DFT results

We ran MS2 on Cs [Fm-3m] and found that its near-Fermi-level density of states (DOS, window half-width ≈ 0.2 eV) is 1.219 states/eV per atom, its mean magnitude of the group velocity on the Fermi surface is 5.811 10⁵ m/s and its energy relative to bcc is 0.46 meV atom⁻¹. When alumotantite (aluminum orthotantalate) (-1.6% biaxial strain parallel to (010)) is calculated with PBE, the calculated smallest valence-to-conduction band gap at the same k-point is 3.325 eV. Experimentally, MgGeN2 (Pna21) has a band gap of 4.28 eV (film, optical transmittance). We ran HSE06@PBE on orthorhombic magnesium germanium nitride (under uniaxial strain of +2% in the [010] direction) and found that its calculated electronic band gap is 4.0 eV. We ran PBEsol on ScInN2 [P4/mmm] (+3.6% uniaxial strain along [110]) and found that its V/N is 12 Å^3/atom. We ran MACE-MPA-0 (machine-learned potential) on one-dimensional long-period superstructure PdCu3 [P4/mmm] (+5.4% shear strain between [001] and [100]) and found that its ΔE vs. the undeformed cell is 9.796 meV atom⁻¹ and its shearing stress (τ) is 4.512 GPa. We ran PBE+D3(BJ) on Rb4PBr [P-6m2] (on the lattice of Rb4PCl) (remark: doubtful: the gap is so narrow that the bands may be crossed or inverted) and found that its calculated smallest valence-to-conduction band gap at the same k-point is 0.285 eV. When orthorhombic Cd₃Se₂Te [#36] (ε = -3.6% along [100], all other strain components zero) is calculated with HSE06@PBE, the calculated smallest valence-to-conduction band gap at the same k-point is 1.438 eV. When trigonal GeBi₂Sb₂Te₇ [#156] is calculated with rVV10 (remark: without LO-TO splitting), the top zone-centre optical mode is 154 cm^-1. In experiments on CdO (Fm-3m), the volume is 12.94 Å³/atom (diffraction). We ran PBE+D3(BJ) on tetragonal cadmium monoxide (CdO) [#129] and found that its V/N is 14 Å^3/atom. We ran PBEsol on CsSn2AsBr2 [P-6m2] and found that its V/N is 32 Å^3/atom. When trigonal ZrSiC₂ [#156] is calculated with r2SCAN, the harmonic average of the effective mass of holes over crystal directions is 0.808 m_e. When tetragonal In₃PSb₂ [#119] is calculated with PBE, the elastic constant C44 is 27.56 GPa, the Poisson's ratio from the Hill-averaged bulk and shear moduli is 0.281, the H_V (empirical estimate) is 3.284 GPa, the speed of sound (longitudinal, polycrystalline) is 3.704 km s⁻¹, the polycrystalline shear wave velocity is 2.045 km s⁻¹ and the Debye temperature from elastic constants is 211.6 K. In experiments on unstrained ZrTiO4 (alloy, Pbcn), the band gap is 3.65 eV (diffuse reflectance at room temperature). We ran revTPSS on ZrTiO4 [Cm] (+3% biaxial strain in the (001) plane, other dimensions held) and found that its calculated smallest valence-to-conduction band gap at the same k-point is 2.718 eV. When orthorhombic TaIrNi [#62] is calculated with PBEsol, the mass density is 16.87 g cm⁻³, the mean NN distance is 2.478 Å, the a-axis length is 5.951 Å, the b is 3.669 Å, the lattice constant c is 7.788 Å and the Ni-site bond length averaged over the 9 nearest neighbours is 2.551 Å. When monoclinic TiTaVSi₆ [#3] is calculated with PET-MAD-S 1.6 (machine-learned potential), the B_0 is 158 GPa. We ran LDA on cubic Si₃Ge₅ [#215] (under biaxial strain of +1% in the (001) plane, other dimensions fixed) and found that its calculated smallest valence-to-conduction band gap at the same k-point is 0.460 eV. When cubic AgNi₂In [#216] is calculated with MACE-MPA-0 (machine-learned potential), the lowest zone-center optical phonon frequency (negative if imaginary) is 103.7 cm^-1. When AlCu (C2/m) is measured, the volume is 14.03 Å³/atom (diffraction). We ran PET-MAD-S 1.6 (machine-learned potential) on orthorhombic AlCu [#59] and found that its V/N is 13 Å^3/atom. Experiment gives CaCuO2 (P4/mmm) a bulk modulus of 96 GPa. We ran PBEsol on tetragonal CaCuO₂ [#123] and found that its B_0 is 136 GPa. We ran PBE0 on orthorhombic Na₂FeO₃ [#36] (-0.5% biaxial strain parallel to (001)) and found that its total magnetic moment per atom is 0.0 μB/atom. We ran HSE06 on an isolated sheet of Hf₄S₅Se₃ and found that its VBM depth below vacuum is 6.4 eV. We ran rev-vdW-DF2 on rhombohedral sodium metaphosphate (NaPO₃) [#160] (remark: doubtful: the cell is unstable against strain in DFT) and found that its elastic constant C11 is 41.07 GPa, its elastic constant C12 is 20.23 GPa, its elastic constant C13 is 0.73 GPa, its elastic constant C33 is 33.23 GPa and its elastic constant C44 is -7.92 GPa. We ran PBE on rhombohedral TaNb₄C₅ [#166] (at the lattice parameters of TaNb₄N₅) and found that its mean NN distance is 2.207 Å and its C-site bond length averaged over the 6 nearest neighbours is 2.210 Å. We ran PBE+D3(BJ) on 1T-hafnium(IV) sulfide [#164] (-1% biaxial strain parallel to (0001)) and found that its V/N is 21 Å^3/atom. We ran PBE on trigonal WZrS₃Se [#156] and found that its near-Fermi-level density of states (DOS, window half-width ≈ 0.2 eV) is 0.285 states/eV per atom. We ran r2SCAN+rVV10 on orthorhombic NaLiTa₂O₆ [#25] (remark: doubtful) and found that its harmonic average of the effective mass of holes over crystal directions is 1.702 m_e. We ran PBE on CoNi4Si10 [C2/m] and found that its E_f is -0.4 eV atom⁻¹. We ran revPBE on rhombohedral NaLiNb₂O₆ [#146] (remark: doubtful: it includes the strain energy of another functional's geometry) and found that its E_f is -2.4 eV atom⁻¹. We ran optB88-vdW on orthorhombic SnSi₂O₆ [#21] (at the lattice parameters of GeSi₂O₆) (remark: doubtful) and found that its harmonic average of the effective mass of holes over crystal directions is 2.037 m_e. When monoclinic NbVMoO₈ [#8] is calculated with r2SCAN, the E_f is -2.5 eV atom⁻¹. In experiments on ZrO2 (P21/c), the volume is 11.73 Å³/atom (298 K, diffraction). We ran PBEsol on anatase-type ZrO2 [I41/amd] and found that its V/N is 14 Å^3/atom. When trigonal BAl₅N₅P [#156] (under uniaxial strain of +0.8% in the [0001] direction) is calculated with LDA, the a-axis length is 3.103 Å, the lattice constant c is 15.30 Å, the mass density is 3.212 g cm⁻³, the mean NN distance is 1.841 Å, the shortest B–neighbor distance in the first coordination shell is 1.584 Å and the maximum first-shell bond length around boron is 1.584 Å.